{"formula": "NbIrCuAl", "sg": "F-43m", "xc": "PET-OMAD-S (machine-learned potential)", "Hill-averaged shear modulus GH [GPa]": 25.41, "aggregate Young's modulus Y (VRH) [GPa]": 73.00, "elastic stiffness constant C11 [GPa]": 202.9, "elastic stiffness constant C12 [GPa]": 186.5, "elastic stiffness constant C44 [GPa]": 51.69, "Poisson's ratio from the Hill-averaged bulk and shear moduli": 0.437}
{"formula": "La3InO", "sg": "P4/mmm", "xc": "MACE-MPA-0 (machine-learned potential)", "Hill-averaged shear modulus GH [GPa]": 27.23, "aggregate Young's modulus Y (VRH) [GPa]": 70.39, "elastic stiffness constant C11 [GPa]": 88.42, "elastic stiffness constant C12 [GPa]": 30.99, "elastic stiffness constant C13 [GPa]": 48.36, "elastic stiffness constant C33 [GPa]": 77.11}
{"formula": "Ra3SrSe4", "sg": "Cmmm", "xc": "PET-MAD-S 1.6 (machine-learned potential)", "Hill-averaged shear modulus GH [GPa]": 21.48, "aggregate Young's modulus Y (VRH) [GPa]": 52.79, "Poisson's ratio from the Hill-averaged bulk and shear moduli": 0.228, "polycrystalline longitudinal sound velocity [km/s]": 3.205, "polycrystalline shear wave velocity [km/s]": 1.902, "Debye temperature ΘD from the average sound velocity [K]": 186.8}
{"formula": "Ga4AlP2Bi3", "sg": "R3m", "xc": "SevenNet-0 (machine-learned potential)", "Hill-averaged shear modulus GH [GPa]": 12.99, "aggregate Young's modulus Y (VRH) [GPa]": 35.23, "elastic stiffness constant C11 [GPa]": 54.07, "elastic stiffness constant C12 [GPa]": 29.97, "elastic stiffness constant C13 [GPa]": 32.99, "elastic stiffness constant C33 [GPa]": 71.46}
{"formula": "MoNiSn", "sg": "P63/mmc", "xc": "PET-OMat-S (machine-learned potential)", "Hill-averaged shear modulus GH [GPa]": 53.09, "aggregate Young's modulus Y (VRH) [GPa]": 143.6, "elastic stiffness constant C11 [GPa]": 235.2, "elastic stiffness constant C12 [GPa]": 144.5, "elastic stiffness constant C13 [GPa]": 113.0, "elastic stiffness constant C33 [GPa]": 247.1}
{"formula": "B2Al2NAsP2", "sg": "C2", "xc": "PET-OMat-S (machine-learned potential)", "Hill-averaged shear modulus GH [GPa]": 78.24, "aggregate Young's modulus Y (VRH) [GPa]": 195.1, "highest zone-center phonon frequency of the computed cell [cm⁻¹]": 792.8, "mixing energy relative to B2Al2NP3 and B2Al2NAs3 in the C2 structure [meV per atom]": -13.64, "Poisson's ratio from the Hill-averaged bulk and shear moduli": 0.247, "polycrystalline longitudinal sound velocity [km/s]": 8.300}
{"formula": "WSeCl4", "sg": "P-1", "xc": "rVV10", "Hill-averaged shear modulus GH [GPa]": 6.96, "aggregate Young's modulus Y (VRH) [GPa]": 17.92, "Poisson's ratio from the Hill-averaged bulk and shear moduli": 0.287}
{"formula": "TaCuSn", "sg": "P63/mmc", "xc": "PET-OMAD-S (machine-learned potential)", "Hill-averaged shear modulus GH [GPa]": 47.63, "aggregate Young's modulus Y (VRH) [GPa]": 129.6, "Poisson's ratio from the Hill-averaged bulk and shear moduli": 0.360, "polycrystalline longitudinal sound velocity [km/s]": 4.231, "polycrystalline shear wave velocity [km/s]": 1.977, "Debye temperature ΘD from the average sound velocity [K]": 260.3}
{"formula": "TaPdGe", "sg": "P-6m2", "xc": "PET-OMat-S (machine-learned potential)", "Hill-averaged shear modulus GH [GPa]": 62.09, "aggregate Young's modulus Y (VRH) [GPa]": 167.2, "elastic stiffness constant C11 [GPa]": 276.3, "elastic stiffness constant C12 [GPa]": 182.0, "elastic stiffness constant C13 [GPa]": 115.7, "elastic stiffness constant C33 [GPa]": 263.1}
{"formula": "Ti2MoGa", "sg": "Fm-3m", "xc": "PET-OMAD-S (machine-learned potential)", "Hill-averaged shear modulus GH [GPa]": 48.35, "aggregate Young's modulus Y (VRH) [GPa]": 131.4, "elastic stiffness constant C11 [GPa]": 193.8, "elastic stiffness constant C12 [GPa]": 136.3, "elastic stiffness constant C44 [GPa]": 68.49, "Poisson's ratio from the Hill-averaged bulk and shear moduli": 0.359}
{"formula": "CaOF", "sg": "C2/m", "xc": "GGA-PBEsol", "Hill-averaged shear modulus GH [GPa]": 43.38, "aggregate Young's modulus Y (VRH) [GPa]": 112.4, "Poisson's ratio from the Hill-averaged bulk and shear moduli": 0.295, "polycrystalline longitudinal sound velocity [km/s]": 6.806, "polycrystalline shear wave velocity [km/s]": 3.667}
{"formula": "MgHe2TiF6", "sg": "Fm-3m", "xc": "DFT-LDA", "Hill-averaged shear modulus GH [GPa]": 47.01, "aggregate Young's modulus Y (VRH) [GPa]": 120.9, "elastic stiffness constant C11 [GPa]": 230.4, "elastic stiffness constant C12 [GPa]": 25.59, "elastic stiffness constant C44 [GPa]": 26.22}
{"formula": "Ta3NbAsP3", "sg": "Cm", "xc": "GGA-PBEsol", "Hill-averaged shear modulus GH [GPa]": 117.6, "aggregate Young's modulus Y (VRH) [GPa]": 296.8, "highest zone-center phonon frequency of the computed cell [cm⁻¹]": 409.4, "mixing energy relative to Nb4AsP3 and Ta4AsP3 in the Cm structure [meV per atom]": 0.410, "Poisson's ratio from the Hill-averaged bulk and shear moduli": 0.262, "polycrystalline longitudinal sound velocity [km/s]": 5.884}
{"formula": "CdInAsS", "sg": "R3m", "xc": "PET-OMAD-S (machine-learned potential)", "Hill-averaged shear modulus GH [GPa]": 21.05, "aggregate Young's modulus Y (VRH) [GPa]": 56.10, "elastic stiffness constant C11 [GPa]": 91.29, "elastic stiffness constant C12 [GPa]": 41.05, "elastic stiffness constant C13 [GPa]": 35.56, "elastic stiffness constant C33 [GPa]": 94.82}
{"formula": "MgSnPBi", "sg": "I212121", "xc": "PET-OMAD-S (machine-learned potential)", "Hill-averaged shear modulus GH [GPa]": 14.40, "aggregate Young's modulus Y (VRH) [GPa]": 38.64, "Poisson's ratio from the Hill-averaged bulk and shear moduli": 0.342, "polycrystalline longitudinal sound velocity [km/s]": 3.345, "polycrystalline shear wave velocity [km/s]": 1.640, "Debye temperature ΘD from the average sound velocity [K]": 177.1}
{"formula": "Fe4Cu5", "sg": "I4/mmm", "xc": "MACE-MPA-0 (machine-learned potential)", "Hill-averaged shear modulus GH [GPa]": 43.62, "aggregate Young's modulus Y (VRH) [GPa]": 118.5, "elastic stiffness constant C11 [GPa]": 193.1, "elastic stiffness constant C12 [GPa]": 81.73, "elastic stiffness constant C13 [GPa]": 140.0, "elastic stiffness constant C33 [GPa]": 164.9}
{"formula": "In2Ga3BAs6", "sg": "Pmm2", "xc": "PET-OMat-S (machine-learned potential)", "Hill-averaged shear modulus GH [GPa]": 34.32, "aggregate Young's modulus Y (VRH) [GPa]": 86.93, "Poisson's ratio from the Hill-averaged bulk and shear moduli": 0.267, "calculated Vickers hardness (empirical relation) [GPa]": 5.182, "polycrystalline longitudinal sound velocity [km/s]": 4.535, "polycrystalline shear wave velocity [km/s]": 2.559}
{"formula": "Sb4Se4I3Cl", "sg": "Cm", "xc": "MACE-MPA-0+D3(BJ) (machine-learned potential)", "Hill-averaged shear modulus GH [GPa]": 10.07, "aggregate Young's modulus Y (VRH) [GPa]": 25.46, "highest zone-center phonon frequency of the computed cell [cm⁻¹]": 218.5, "mixing energy relative to SbSeCl and SbSeI in the R-3m structure [meV per atom]": 5.656, "Poisson's ratio from the Hill-averaged bulk and shear moduli": 0.264}
{"formula": "ordered In0.8Ga0.2Sb", "sg": "Imm2", "xc": "PET-OMat-S (machine-learned potential)", "Hill-averaged shear modulus GH [GPa]": 18.60, "aggregate Young's modulus Y (VRH) [GPa]": 48.23, "Poisson's ratio from the Hill-averaged bulk and shear moduli": 0.296, "calculated Vickers hardness (empirical relation) [GPa]": 2.809, "polycrystalline longitudinal sound velocity [km/s]": 3.459, "polycrystalline shear wave velocity [km/s]": 1.861}
{"formula": "KBaSb", "sg": "F-43m", "xc": "GGA-PBEsol", "Hill-averaged shear modulus GH [GPa]": 9.80, "aggregate Young's modulus Y (VRH) [GPa]": 25.43, "elastic stiffness constant C11 [GPa]": 36.79, "elastic stiffness constant C12 [GPa]": 12.94, "elastic stiffness constant C44 [GPa]": 8.60}
{"formula": "Ni6Ga4AlIn", "sg": "I4/mmm", "xc": "PET-OMat-S (machine-learned potential)", "Hill-averaged shear modulus GH [GPa]": 47.26, "aggregate Young's modulus Y (VRH) [GPa]": 127.8, "highest zone-center phonon frequency of the computed cell [cm⁻¹]": 253.7, "mixing energy relative to Ni3Ga2Al and Ni3Ga2In in the P4/mmm structure [meV per atom]": 25.02, "Poisson's ratio from the Hill-averaged bulk and shear moduli": 0.352, "polycrystalline longitudinal sound velocity [km/s]": 4.986}
{"formula": "Sc2ZnSiO6", "sg": "R3", "xc": "LDA+U", "Hill-averaged shear modulus GH [GPa]": 75.69, "aggregate Young's modulus Y (VRH) [GPa]": 198.9, "elastic stiffness constant C11 [GPa]": 352.2, "elastic stiffness constant C12 [GPa]": 188.0, "elastic stiffness constant C13 [GPa]": 96.78}
{"formula": "TaWMo2C4", "sg": "Pmm2", "xc": "PET-OMat-S (machine-learned potential)", "Hill-averaged shear modulus GH [GPa]": 212.7, "aggregate Young's modulus Y (VRH) [GPa]": 526.4, "Poisson's ratio from the Hill-averaged bulk and shear moduli": 0.237, "polycrystalline longitudinal sound velocity [km/s]": 7.262, "polycrystalline shear wave velocity [km/s]": 4.261, "Debye temperature ΘD from the average sound velocity [K]": 637.9}
{"formula": "Rb2ThAu2S4", "sg": "C2/m", "xc": "GGA-PBEsol", "Hill-averaged shear modulus GH [GPa]": 13.58, "aggregate Young's modulus Y (VRH) [GPa]": 36.09, "Poisson's ratio from the Hill-averaged bulk and shear moduli": 0.329, "polycrystalline longitudinal sound velocity [km/s]": 2.808, "polycrystalline shear wave velocity [km/s]": 1.417, "Debye temperature ΘD from the average sound velocity [K]": 161.2}
{"formula": "PbBi2ZrO6", "sg": "R3", "xc": "MACE-MPA-0 (machine-learned potential)", "Hill-averaged shear modulus GH [GPa]": 10.70, "aggregate Young's modulus Y (VRH) [GPa]": 30.11, "elastic stiffness constant C11 [GPa]": 101.3, "elastic stiffness constant C12 [GPa]": 79.63, "elastic stiffness constant C13 [GPa]": 27.86, "elastic stiffness constant C33 [GPa]": 59.22}
{"formula": "LiSrRhF6", "sg": "P312", "xc": "GGA-PBEsol", "Hill-averaged shear modulus GH [GPa]": 23.08, "aggregate Young's modulus Y (VRH) [GPa]": 61.38, "elastic stiffness constant C11 [GPa]": 84.09, "elastic stiffness constant C12 [GPa]": 43.62, "elastic stiffness constant C13 [GPa]": 50.26}
{"formula": "Ba2Hf3S8", "sg": "C2/m", "xc": "GGA-PBEsol", "Hill-averaged shear modulus GH [GPa]": 16.27, "aggregate Young's modulus Y (VRH) [GPa]": 44.26, "highest zone-center phonon frequency of the computed cell [cm⁻¹]": 350.3, "Poisson's ratio from the Hill-averaged bulk and shear moduli": 0.360, "polycrystalline longitudinal sound velocity [km/s]": 3.796, "polycrystalline shear wave velocity [km/s]": 1.774}
{"formula": "VPd3", "sg": "Pm-3m", "xc": "MEAM (force field)", "remark": "not the ground state", "Hill-averaged shear modulus GH [GPa]": 64.38, "aggregate Young's modulus Y (VRH) [GPa]": 176.1, "elastic stiffness constant C11 [GPa]": 271.2, "elastic stiffness constant C12 [GPa]": 196.4, "elastic stiffness constant C44 [GPa]": 92.62, "Poisson's ratio from the Hill-averaged bulk and shear moduli": 0.367, "experiment": "VPd3 (I4/mmm): shear modulus 75.5 GPa (ultrasonic sound velocities at 10 MHz)"}
{"formula": "LaAgO", "sg": "P4/nmm", "xc": "vdW-DF", "Hill-averaged shear modulus GH [GPa]": 17.32, "aggregate Young's modulus Y (VRH) [GPa]": 46.26, "elastic stiffness constant C11 [GPa]": 86.52, "elastic stiffness constant C12 [GPa]": 32.28, "elastic stiffness constant C13 [GPa]": 30.68, "elastic stiffness constant C33 [GPa]": 65.09}
{"formula": "LaAuGaAl2", "sg": "Imm2", "xc": "MACE-MPA-0 (machine-learned potential)", "Hill-averaged shear modulus GH [GPa]": 41.23, "aggregate Young's modulus Y (VRH) [GPa]": 105.9, "Poisson's ratio from the Hill-averaged bulk and shear moduli": 0.284, "polycrystalline longitudinal sound velocity [km/s]": 4.337, "polycrystalline shear wave velocity [km/s]": 2.380, "Debye temperature ΘD from the average sound velocity [K]": 286.5}
{"formula": "Au2ZnSb", "sg": "R3m", "xc": "MACE-MPA-0 (machine-learned potential)", "Hill-averaged shear modulus GH [GPa]": 11.10, "aggregate Young's modulus Y (VRH) [GPa]": 31.74, "elastic stiffness constant C11 [GPa]": 79.07, "elastic stiffness constant C12 [GPa]": 66.88, "elastic stiffness constant C13 [GPa]": 76.57, "elastic stiffness constant C33 [GPa]": 113.3}
{"formula": "Cr4Ga", "sg": "I4/m", "xc": "MACE-MPA-0 (machine-learned potential)", "Hill-averaged shear modulus GH [GPa]": 110.3, "aggregate Young's modulus Y (VRH) [GPa]": 271.0, "elastic stiffness constant C11 [GPa]": 297.4, "elastic stiffness constant C12 [GPa]": 90.80, "elastic stiffness constant C13 [GPa]": 101.1, "elastic stiffness constant C33 [GPa]": 320.2}